Simulation summary

ZnScCd<sub>2</sub> in F-43m, no. 216 was studied in DFT-PBEsol (remark: without LO-TO splitting), where its maximum zone-center phonon frequency (no LO-TO splitting) equals 205 cm^-1.

NO<sub>2</sub> (nitrogen dioxide) in P-1, no. 2 was studied in optPBE-vdW (remark: without LO-TO splitting), where its maximum zone-center phonon frequency (no LO-TO splitting) equals 1712 cm^-1. In experiments on NO2 (Im-3), the highest zone-centre phonon is 1724 cm⁻¹ (Raman).

Within DFT-r2SCAN, Zn<sub>2</sub>CdS<sub>3</sub> in Imm2, no. 44 (remark: without LO-TO splitting) is found to have a maximum zone-center phonon frequency (no LO-TO splitting) of 326 cm^-1.

Within DFT-PBEsol, ZnCd<sub>2</sub>F<sub>6</sub> in P-3m1, no. 164 (remark: without LO-TO splitting) is found to have a maximum zone-center phonon frequency (no LO-TO splitting) of 485 cm^-1.

Within HISS, VGeP in P4/nmm, no. 129 (remark: without LO-TO splitting) is found to have a maximum zone-center phonon frequency (no LO-TO splitting) of 456 cm^-1.

Within DFT-r2SCAN, Sn<sub>3</sub>Ge<sub>2</sub>Si<sub>3</sub> in P3m1, no. 156 (at a pressure of 0.5 GPa) (remark: without LO-TO splitting) is found to have a maximum zone-center phonon frequency (no LO-TO splitting) of 374 cm^-1.

Within DFT-PBEsol, SnGe in P3m1 (remark: without LO-TO splitting) is found to have a maximum zone-center phonon frequency (no LO-TO splitting) of 248 cm^-1.

Within DFT-r2SCAN, TiSi<sub>3</sub>Ge<sub>4</sub> in Pm, no. 6 (remark: without LO-TO splitting) is found to have a maximum zone-center phonon frequency (no LO-TO splitting) of 415 cm^-1.

Within DFT-PBEsol, GaTiSi in Cmcm, no. 63 (at a pressure of 6 GPa) (remark: without LO-TO splitting) is found to have a maximum zone-center phonon frequency (no LO-TO splitting) of 423 cm^-1.

Within SevenNet-0 (machine-learned potential), SnMg<sub>3</sub>SrN<sub>4</sub> in Cm, no. 8 (under biaxial strain of +2.25% in the (001) plane, other dimensions fixed) (remark: without LO-TO splitting) is found to have a maximum zone-center phonon frequency (no LO-TO splitting) of 597 cm^-1.

Au<sub>2</sub>Zr in I4/mmm, no. 139 (lattice fixed to that of NbAu<sub>2</sub>) was studied in MACE-MPA-0 (machine-learned potential) (remark: without LO-TO splitting), where its maximum zone-center phonon frequency (no LO-TO splitting) equals 195 cm^-1.

Within DFT-PBEsol, chalcopyrite ZnSiAs2 in I-42d (remark: without LO-TO splitting) is found to have a maximum zone-center phonon frequency (no LO-TO splitting) of 390 cm^-1.

Within MACE-MPA-0+D3(BJ) (machine-learned potential), ZrS3 in P21/m (remark: without LO-TO splitting) is found to have a maximum zone-center phonon frequency (no LO-TO splitting) of 491 cm^-1. In experiments on ZrS3 (P21/m), the highest zone-centre phonon is 529 cm⁻¹ (298 K, Ag mode, Raman).

SrTiO<sub>3</sub> (strontium titanate) in R-3, no. 148 was studied in SOGGA (remark: without LO-TO splitting), where its maximum zone-center phonon frequency (no LO-TO splitting) equals 690 cm^-1. In experiments on SrTiO3 (cubic perovskite, Pm-3m), the highest zone-centre phonon is 546 cm⁻¹ (earlier experimental reports).

Pb<sub>2</sub>Sn<sub>3</sub>Si<sub>3</sub> in Amm2, no. 38 was studied in DFT-PBEsol (remark: without LO-TO splitting), where its maximum zone-center phonon frequency (no LO-TO splitting) equals 384 cm^-1.

ReNa<sub>3</sub>O<sub>4</sub> in I-42m, no. 121 was studied in DFT (LDA) (remark: without LO-TO splitting), where its maximum zone-center phonon frequency (no LO-TO splitting) equals 880 cm^-1.

InZn<sub>2</sub>AgO<sub>4</sub> in I-42m, no. 121 (-3% [110] uniaxial strain, lateral dimensions fixed) was studied in PET-MAD-S 1.6 (machine-learned potential) (remark: without LO-TO splitting), where its maximum zone-center phonon frequency (no LO-TO splitting) equals 599 cm^-1.

Within DFT-HSE06, AuFeF<sub>6</sub> in R-3, no. 148 (lattice fixed to that of RuAuF<sub>6</sub>) (remark: doubtful; without LO-TO splitting) is found to have a maximum zone-center phonon frequency (no LO-TO splitting) of 493 cm^-1.

ZnSbAs in P3m1, no. 156 was studied in DFT-r2SCAN (remark: without LO-TO splitting), where its maximum zone-center phonon frequency (no LO-TO splitting) equals 153 cm^-1.

chalcopyrite AgGaS2 in I-42d was studied in N12 (remark: without LO-TO splitting), where its maximum zone-center phonon frequency (no LO-TO splitting) equals 357 cm^-1. When it is measured, the highest zone-centre phonon is 368.3 cm⁻¹ (E(TO) mode).

Within DFT-PBEsol, YTi2Rh3 in P4/mmm (on the lattice of YHf2Rh3) (remark: without LO-TO splitting) is found to have a maximum zone-center phonon frequency (no LO-TO splitting) of 247 cm^-1.

LiNbO3-type zinc metastannate in R3c, no. 161 was studied in DFT-PBEsol (remark: without LO-TO splitting), where its maximum zone-center phonon frequency (no LO-TO splitting) equals 669 cm^-1.

Zn<sub>4</sub>Mg<sub>2</sub>S<sub>3</sub>Se<sub>3</sub> in P2/m, no. 10 was studied in SevenNet-0 (machine-learned potential) (remark: without LO-TO splitting), where its maximum zone-center phonon frequency (no LO-TO splitting) equals 279 cm^-1.

Within DFT-r2SCAN, Zn<sub>3</sub>PbSe<sub>2</sub>Te<sub>2</sub> in R3m, no. 160 (lattice fixed to that of HgZn<sub>3</sub>Se<sub>2</sub>Te<sub>2</sub>) (remark: without LO-TO splitting) is found to have a maximum zone-center phonon frequency (no LO-TO splitting) of 228 cm^-1.

Within DFT-PBEsol, CuRu<sub>5</sub>MoW in Amm2, no. 38 (remark: without LO-TO splitting) is found to have a maximum zone-center phonon frequency (no LO-TO splitting) of 255 cm^-1.

Within DFT-PBEsol, K<sub>3</sub>RbN<sub>4</sub>F<sub>2</sub> in Cm, no. 8 (at a pressure of 10 GPa) (remark: without LO-TO splitting) is found to have a maximum zone-center phonon frequency (no LO-TO splitting) of 1938 cm^-1.

Mo<sub>3</sub>N<sub>2</sub> in R-3c, no. 167 was studied in DFT-PBEsol (remark: without LO-TO splitting), where its maximum zone-center phonon frequency (no LO-TO splitting) equals 624 cm^-1.

CrNb<sub>3</sub>C<sub>4</sub> in Pm-3m, no. 221 (under biaxial strain of +2% in the (001) plane, other dimensions fixed) was studied in DFT-r2SCAN (remark: without LO-TO splitting), where its maximum zone-center phonon frequency (no LO-TO splitting) equals 601 cm^-1.

Within DFT-PBEsol, InScN<sub>2</sub> in P4mm, no. 99 (remark: without LO-TO splitting) is found to have a maximum zone-center phonon frequency (no LO-TO splitting) of 623 cm^-1.

trigonal ordered SnS0.5Se0.5Te in P3m1 was studied in optB88-vdW (remark: without LO-TO splitting), where its maximum zone-center phonon frequency (no LO-TO splitting) equals 241 cm^-1.

Within HSE06+D3, Hf2SnS4Se2 in P-3m1 (+1.8% shear strain between [0001] and [1-100]) (remark: without LO-TO splitting) is found to have a maximum zone-center phonon frequency (no LO-TO splitting) of 328 cm^-1.

LiClF2 in C2/m was studied in DFT-r2SCAN (remark: without LO-TO splitting), where its maximum zone-center phonon frequency (no LO-TO splitting) equals 488 cm^-1.